Computed values

SnSi2 (I41/amd) | r²SCAN | calculated smallest direct gap 0.247 eV
monoclinic BaOCl (No. 12) | r2SCAN+D3(BJ) | calculated smallest direct gap 3.247 eV
orthorhombic Rb$_2$PdOSe (No. 44) | MVS | calculated smallest direct gap 1.567 eV
ScAlTa2O8 (Cmmm) | evGW@r2SCAN | calculated smallest direct gap 4.867 eV
cubic BP, [001]–[110] shear strain: +4.5% | r²SCAN | calculated smallest direct gap 3.024 eV; vs measured: BP (F-43m): smallest direct gap = 4.25 eV (film, photo- and electroreflectance)
orthorhombic KCuSe (potassium copper selenide) (No. 63) | HSE03 | calculated smallest direct gap 2.740 eV
rhombohedral LiYS$_2$ (lithium yttrium sulfide) (No. 166) | HSE06 | calculated smallest direct gap 3.993 eV
KI2 (C2/m) | PBEsol | calculated smallest direct gap 1.786 eV